DFT results

Sc2AlN3 (P-3m1), +3% uniaxial strain along [1-100] by DFT-PBEsol (remark: without LO-TO splitting) => highest-frequency Γ mode without LO–TO splitting 688 cm⁻¹
cubic NiSi2 (Fm-3m, No. 225), biaxial ε_∥ = -1.2%, (001) plane by DFT (LDA) (remark: without LO-TO splitting) => highest-frequency Γ mode without LO–TO splitting 348 cm⁻¹
K2GaBO4 (F-43m), at 7.5 GPa by DFT-PBEsol (remark: without LO-TO splitting) => highest-frequency Γ mode without LO–TO splitting 1105 cm⁻¹
cubic BiTe (Fm-3m, No. 225) by LAK (remark: without LO-TO splitting) => highest-frequency Γ mode without LO–TO splitting 76 cm⁻¹ [expt.: BiTe (P-3m1): highest zone-centre phonon 128 cm⁻¹ (film, Raman at room temperature)]